Simulation summary

| Formula | Symmetry | System | Theory | Result | experiment |
|---|---|---|---|---|---|
| NaAlTe2 (sodium aluminum telluride) | Amm2 | - | PBE+D3(BJ) | length of lattice vector a 3.874 Å; b-axis lattice constant 3.857 Å; c-axis length 14.79 Å | - |
| ScGe2SbTe5 | P3m1 | - | rev-vdW-DF2 | length of lattice vector a 4.215 Å; c-axis length 17.07 Å | - |
| Ge2Si | I-4m2 | - | GGA-PBE | length of lattice vector a 4.005 Å; c-axis length 16.96 Å; density 4.232 g/cc; average nearest-neighbor distance ⟨dNN⟩ 2.444 Å; minimum interatomic distance excluding H atoms 2.436 Å | - |
| chalcopyrite MgSnAs2 | I-42d | - | r²SCAN | length of lattice vector a 6.088 Å; c-axis length 11.93 Å; density 4.402 g/cc; average nearest-neighbor distance ⟨dNN⟩ 2.618 Å; min. internuclear distance 2.617 Å | - |
| HfTi2N3 (hafnium titanium nitride) | I4/mmm | - | GGA-PBEsol | length of lattice vector a 3.059 Å; c-axis length 12.98 Å | - |
| ZrTa2C3 (zirconium tantalum carbide) | P-3m1 | - | GGA-PBEsol | length of lattice vector a 3.189 Å; c-axis length 7.828 Å | - |
| MnAl2Te4 | I-42m | - | GGA-PBE | length of lattice vector a 5.986 Å; c-axis length 12.57 Å | - |
| calcium hydride fluoride | F-43m | yttrium-for-calcium substitution, site fraction 1/8 | GGA-PBEsol | length of lattice vector a 5.397 Å; average of the 8 shortest interatomic distances from the doping site 2.302 Å; ΔV/V (per-atom volumes) -0.061 % | - |
| theta-alumina | C2/m | - | r²SCAN | length of lattice vector a 11.80 Å; b-axis lattice constant 2.909 Å; c-axis length 5.619 Å | a = 11.854, b = 2.904, c = 5.622 Å (neutron powder diffraction, on the paper's own axes) |
| TaNbAsP | Pc | molybdenum-for-niobium substitution, site fraction 1/8 | r²SCAN | length of lattice vector a 4.787 Å; b-axis lattice constant 4.794 Å; c-axis length 6.248 Å; average of the 6 shortest interatomic distances from the doping site 2.549 Å; ΔV/V (per-atom volumes) -0.610 % | - |
| InGa2P3 (indium gallium phosphide) | I-4m2 | silicon-for-gallium substitution, site fraction 1/10 | GGA-PBEsol | length of lattice vector a 3.954 Å; c-axis length 16.68 Å; average of the 4 shortest interatomic distances from the doping site 2.293 Å; ΔV/V (per-atom volumes) -0.146 % | - |
| NbSiC2 | P6_3mc | - | DFT-LDA | length of lattice vector a 3.168 Å; c-axis length 11.02 Å | - |
| Fe4Co intermetallic | - | slab model of the (100) surface, slab thickness ca. 11 Å, Miller indices {211} referred to the underlying cubic lattice | GGA-PBEsol | length of lattice vector a 2.429 Å; b-axis lattice constant 3.956 Å; average nearest-neighbor distance ⟨dNN⟩ 2.379 Å; thickness between the outermost atoms 10.16 Å | - |
| Pt2GeSi | Pmc2_1 | zinc-for-silicon substitution, site fraction 1/8 | GGA-PBE | length of lattice vector a 3.676 Å; b-axis lattice constant 6.130 Å; c-axis length 5.731 Å; average of the 8 shortest interatomic distances from the doping site 2.746 Å; ΔV/V (per-atom volumes) -0.147 % | - |
| V4GaS8 (vanadium gallium sulfide) | F-43m | - | GGA-PBEsol | length of lattice vector a 9.545 Å; density 4.047 g/cc; average nearest-neighbor distance ⟨dNN⟩ 2.275 Å; min. internuclear distance 2.266 Å | a = 9.661 Å (300 K, X-ray powder diffraction) |
| antimony selenobromide | Pnma | - | GGA-PBEsol | length of lattice vector a 8.141 Å; b-axis lattice constant 3.979 Å; c-axis length 10.49 Å | SbSeBr (Pnma): a = 8.321, b = 4.017, c = 10.23 Å (film, X-ray diffraction, on the paper's own axes) |